{"formula": "Cu3Au-type CrPt3", "expt.": "saturation moment per atom = 0.545 μB (Cu3Au type, 0 K, ordered state)", "xc": "WC", "net magnetic moment [μB/atom]": 0.67}
{"formula": "Tl2Cu2ZrSe4", "sg": "C2/m", "case": "-1% biaxial strain in the (001) plane", "xc": "r2SCAN meta-GGA", "volume [Å³/atom]": 23.4}
{"formula": "rhombohedral Pt2Ga5", "sg": "#166", "xc": "BEEF-vdW", "density of states within about 0.2 eV of the Fermi level [states/eV per atom]": 0.352}
{"formula": "orthorhombic TaV2C2", "sg": "#36", "xc": "DFT (PBEsol)", "formation energy [eV/atom]": -0.53}
{"formula": "rhombohedral calcium bromide", "sg": "#166", "xc": "r2SCAN0", "calculated band gap [eV]": 6.83}
{"formula": "monoclinic HfZr7Si8", "sg": "#8", "xc": "DFT (PBEsol)", "density of states within about 0.4 eV of the Fermi level [states/eV per atom]": 0.298}
{"formula": "trigonal Zr2Ni4GaSb", "sg": "#164", "case": "+2% uniaxial strain along [1-100], other dimensions held", "xc": "DFT (PBEsol)", "calculated band gap [eV]": 0.00}
{"formula": "GdKSe2", "sg": "R-3m", "case": "on the lattice of GdTlSe2", "xc": "PBEsol+SOC", "net magnetic moment [μB/atom]": 1.74}
{"formula": "tetragonal ZrSnSi2O8", "sg": "#82", "case": "+3% biaxial strain in the (001) plane", "xc": "MS-B86bl", "volume [Å³/atom]": 10.3}
{"formula": "tetragonal BeCdSnO4", "sg": "#82", "xc": "r2SCAN meta-GGA", "bulk modulus [GPa]": 94}
{"formula": "γ′-U2Mo", "xc": "HSE03", "calculated band gap [eV]": 0.00}
{"formula": "hexagonal NaBeAs", "sg": "#194", "case": "-1% biaxial strain in the (10-10) plane", "xc": "PET-OMAD-S (machine-learned potential)", "energy relative to the unstrained cell [meV/atom]": 1.259, "mean in-plane stress, positive in tension [GPa]": -1.106}
{"formula": "monoclinic C4H4N8O2", "sg": "#14", "case": "-2.4% uniaxial strain along [001]", "xc": "HISS", "calculated smallest direct gap [eV]": 4.092, "hole mass (harmonic mean over directions) [m_e]": 3.062}
{"formula": "tetragonal Mg3MnN2O", "sg": "#123", "xc": "r2SCAN+SOC", "density of states within about 0.2 eV of the Fermi level [states/eV per atom]": 0.218, "largest spin moment on one atom [μB]": 3.331, "largest orbital moment on one atom, in size [μB]": 0.003}
{"formula": "tetragonal NpAsTe", "sg": "#129", "expt.": "a = 4.23, c = 8.982 Å (ZrSiS type)", "xc": "DFT (PBEsol)", "lattice constant a [Å]": 4.055, "lattice constant c [Å]": 8.694, "density [g/cm³]": 10.21, "mean distance to the nearest neighbour [Å]": 2.965, "shortest distance from As to its first shell of neighbours [Å]": 2.867, "longest distance from As to its first shell of neighbours [Å]": 2.977}
{"formula": "Pt4CoNi", "sg": "P4/nmm", "case": "+1.5% shear strain between [110] and [001]", "xc": "r2SCAN meta-GGA", "density of states within about 0.4 eV of the Fermi level [states/eV per atom]": 0.850, "spin polarisation near the Fermi level [%]": -47.58, "largest spin moment on one atom [μB]": 2.193}
{"formula": "Tl2Ni3Se4", "sg": "Fmmm", "case": "+1.2% shear strain between [010] and [100]", "xc": "r2SCAN meta-GGA", "energy relative to the unstrained cell [meV/atom]": 0.142, "shear stress [GPa]": 0.172}
{"formula": "rhombohedral SrGe2P2", "sg": "#166", "case": "+1.5% uniaxial strain along [0001]", "xc": "r2SCAN meta-GGA", "density of states within about 0.2 eV of the Fermi level [states/eV per atom]": 0.048}
{"formula": "C4H21NO6", "sg": "P21/m", "case": "at 2 GPa", "xc": "r2SCAN+D3(BJ)", "remark": "without LO-TO splitting", "highest zone-center phonon frequency [cm-1]": 3412}
{"formula": "Zr3Ni4Si3Ge", "sg": "Imm2", "xc": "r2SCAN meta-GGA", "density of states within about 0.4 eV of the Fermi level [states/eV per atom]": 0.376}
{"formula": "monoclinic C2H5N7O4", "sg": "#14", "case": "at 0.5 GPa", "expt.": "C2H5N7O4 (P21/c) at ambient pressure: volume = 9.37 Å³/atom (153 K, diffraction)", "xc": "rVV10", "volume [Å³/atom]": 9.1}
{"formula": "monoclinic Cs2TiF2Br4", "sg": "#12", "xc": "DFT (PBEsol)", "volume [Å³/atom]": 31.4}
{"formula": "tetragonal Mg2Co2Si", "sg": "#127", "xc": "DFT (PBEsol)", "elastic constant C33 [GPa]": 187.6, "elastic constant C44 [GPa]": 56.83, "Poisson's ratio (Hill average)": 0.282, "longitudinal speed of sound in a polycrystal [km/s]": 6.598, "transverse speed of sound in a polycrystal [km/s]": 3.634, "elastic Debye temperature [K]": 501.3}
{"formula": "orthorhombic V3B4", "sg": "#71", "case": "at 4 GPa", "xc": "r2SCAN-L", "density of states within about 0.2 eV of the Fermi level [states/eV per atom]": 0.409}